First-principles data

r²SCAN gives orthorhombic Ba3Ge2Si2 (Immm) (+2.25% biaxial strain in the (001) plane, other dimensions held) a mean density of states in a window of roughly ±0.2 eV centred on E_F of 0.523 states/eV per atom and an average in-plane normal stress (+ tensile, − compressive) of 2.107 GPa.
PBEsol gives orthorhombic GaTi5 (Cmmm) (on the lattice of Ti5Sn) a mean density of states in a window of roughly ±0.2 eV centred on E_F of 1.384 states/eV per atom, a G_H of 35.86 GPa, a VRH-averaged elastic modulus E of 95.05 GPa, a Hill-averaged Poisson ratio of 0.325, a longitudinal wave velocity of the polycrystalline aggregate of 5.283 km/s and a speed of sound (shear waves, polycrystal) of 2.688 km/s.
r²SCAN gives ZrAl3-type InPd3 (+1% uniaxial strain along [001]) (remark: doubtful: the average over energy may be far from the value at the Fermi level itself, and can even change the other way) a mean density of states in a window of roughly ±0.2 eV centred on E_F of 0.361 states/eV per atom.
LDA gives orthorhombic Ge3SiC (Ima2) a mean density of states in a window of roughly ±0.2 eV centred on E_F of 0.093 states/eV per atom.
r²SCAN predicts that rhombohedral In3Se4 (R-3m) (at 4 GPa) has a mean density of states in a window of roughly ±0.2 eV centred on E_F of 0.150 states/eV per atom.
r²SCAN predicts that orthorhombic Al4Nb3 (Immm) has a mean density of states in a window of roughly ±0.2 eV centred on E_F of 0.492 states/eV per atom.
LAK predicts that orthorhombic Co2Pd3RuSi3 (Amm2) has a mean density of states in a window of roughly ±0.2 eV centred on E_F of 0.342 states/eV per atom, a spin polarisation near the Fermi level of -18.48 % and a maximum local spin moment of 1.644 μB.
PBEsol gives tetragonal Mn2BaAs2 (I4/mmm) a mean density of states in a window of roughly ±0.2 eV centred on E_F of 0.215 states/eV per atom and a maximum local spin moment of 3.202 μB. In the lab, it shows an ordered moment of 3.9 μB (ThCr2Si2 type, for Mn).
PBEsol predicts that orthorhombic Cu2LaSi (Cmcm) has a mean density of states in a window of roughly ±0.2 eV centred on E_F of 0.555 states/eV per atom.
rSCAN predicts that tetragonal Al5Ni3Pt2 (P4/mmm) has a mean density of states in a window of roughly ±0.2 eV centred on E_F of 0.371 states/eV per atom.
HSE06 predicts that NiAs-type NbS (P63/mmc) (+3% uniaxial strain along [1-100]) has a mean density of states in a window of roughly ±0.2 eV centred on E_F of 0.541 states/eV per atom, a mean Fermi speed of 6.548 10⁵ m/s, a ΔE vs. the undeformed cell of 7.818 meV/atom and a uniaxial stress σ (positive in tension) of 5.858 GPa.
HSE06 predicts that tetragonal Fe4NbHf3 (P4/mmm) has a mean density of states in a window of roughly ±0.2 eV centred on E_F of 0.314 states/eV per atom, a spin polarisation near the Fermi level of 30.72 % and a maximum local spin moment of 1.881 μB.
r²SCAN predicts that orthorhombic AlNiRhMn (Pmmm) has a mean density of states in a window of roughly ±0.2 eV centred on E_F of 0.324 states/eV per atom, a mean Fermi speed of 5.082 10⁵ m/s, a spin polarisation near the Fermi level of 38.28 %, a G_H of 86.31 GPa, a VRH-averaged elastic modulus E of 223.0 GPa and a maximum local spin moment of 3.850 μB.
LDA gives trigonal Pt2Li7 (P-31m) a mean density of states in a window of roughly ±0.2 eV centred on E_F of 0.476 states/eV per atom.
LDA (VWN) predicts that monoclinic SnAg2SbSe4 (P2/m) has a mean density of states in a window of roughly ±0.2 eV centred on E_F of 0.229 states/eV per atom.
GFN1-xTB (tight binding) predicts that rhombohedral Ge6Si3C (R3m) (+2.4% biaxial strain in the (0001) plane) has a mean density of states in a window of roughly ±0.2 eV centred on E_F of 0.100 states/eV per atom.
TPSS gives orthorhombic Pd3Pt3Y2 (Pmmm) (+2% biaxial strain in the (001) plane) a mean density of states in a window of roughly ±0.2 eV centred on E_F of 0.710 states/eV per atom.
rVV10 predicts that monoclinic RuGe (C2/m) (on the lattice of CoGe) has a mean density of states in a window of roughly ±0.2 eV centred on E_F of 0.790 states/eV per atom.
PBEsol+SOC gives cubic Pd3LaB (Pm-3m) a mean density of states in a window of roughly ±0.2 eV centred on E_F of 0.844 states/eV per atom.
WC gives tetragonal AlMn (P4/mmm) (+3% uniaxial strain along [110], other dimensions held) a mean density of states in a window of roughly ±0.2 eV centred on E_F of 0.547 states/eV per atom, a mean Fermi speed of 4.539 10⁵ m/s, a spin polarisation near the Fermi level of -40.79 % and a maximum local spin moment of 2.231 μB. In experiments on unstrained AlMn (τ, P4/mmm), the ordered moment is 1.94 μB (for Mn).
AM05 gives Mn4FePtNi4 (P4mm) (+0.8% biaxial strain in the (001) plane) a mean density of states in a window of roughly ±0.2 eV centred on E_F of 0.859 states/eV per atom, a spin polarisation near the Fermi level of -18.64 % and a maximum local spin moment of 3.428 μB.
r2SCAN-L predicts that trigonal In2PdNi2 (P3m1) has a mean density of states in a window of roughly ±0.2 eV centred on E_F of 0.559 states/eV per atom.
N12 gives monoclinic CuAu3Re (C2/c) a mean density of states in a window of roughly ±0.2 eV centred on E_F of 0.934 states/eV per atom, a spin polarisation near the Fermi level of -6.59 % and a maximum local spin moment of 0.746 μB.
PBEsol gives tetragonal Sn4Se5 (I4/m) (+3% shear strain between [100] and [001]) a mean density of states in a window of roughly ±0.2 eV centred on E_F of 0.497 states/eV per atom, a ΔE vs. the undeformed cell of 0.756 meV/atom and a shear stress of 0.309 GPa.
BLYP predicts that cubic Ru3HfC (Pm-3m) (+1.6% biaxial strain in the (110) plane) has a mean density of states in a window of roughly ±0.2 eV centred on E_F of 0.317 states/eV per atom.
r2SCAN+SOC predicts that tetragonal Al5AgCu4 (P4/mmm) (-1.2% uniaxial strain along [110]) has a mean density of states in a window of roughly ±0.2 eV centred on E_F of 0.305 states/eV per atom.
LDA gives tetragonal Pt2RhFe5 (I4/mmm) a mean density of states in a window of roughly ±0.2 eV centred on E_F of 1.340 states/eV per atom, a spin polarisation near the Fermi level of 3.38 % and a maximum local spin moment of 2.499 μB.
LAK gives orthorhombic CuCo2Zr3 (Cmmm) a mean density of states in a window of roughly ±0.2 eV centred on E_F of 0.878 states/eV per atom.
r²SCAN predicts that orthorhombic CuPtRhTi (Pmmm) (at 6 GPa) has a mean density of states in a window of roughly ±0.2 eV centred on E_F of 0.192 states/eV per atom and a mean Fermi speed of 4.364 10⁵ m/s.
r²SCAN predicts that B2 AlPt (Pm-3m) has a mean density of states in a window of roughly ±0.2 eV centred on E_F of 0.317 states/eV per atom and a mean Fermi speed of 9.935 10⁵ m/s.
LDA gives orthorhombic Pt3Nb2 (Immm) a mean density of states in a window of roughly ±0.2 eV centred on E_F of 0.614 states/eV per atom.
WC predicts that orthorhombic NiRu3 (Pmm2) (+1.5% biaxial strain in the (001) plane) has a mean density of states in a window of roughly ±0.2 eV centred on E_F of 1.031 states/eV per atom and a mean Fermi speed of 3.530 10⁵ m/s.